rutile tin(IV) oxide, +1.2% uniaxial strain along [001] by rigid-ion Morse (force field) => atomic volume 12.0 Å^3/atom [expt.: unstrained SnO2 (P42/mnm): volume 11.91 Å³/atom (diffraction)]
NaCaP [P-62m, No. 189] by DFT-PBEsol (remark: doubtful) => static dielectric constant 20.5
fluorite-type cobalt disilicide, +2% biaxial strain in the (111) plane, other dimensions held by DFT-PBEsol => intrinsic resistivity at 300 K 10.6 μΩ·cm [expt.: unstrained CoSi2 (Fm-3m): resistivity 15 μΩ cm (single crystal, 298 K, high residual resistivity from defects)]
Zr3NbSi2C2 [P3m1, No. 156] by DFT (r2SCAN) => mean density of states in a window of roughly ±0.2 eV centred on E_F 0.475 states/eV per atom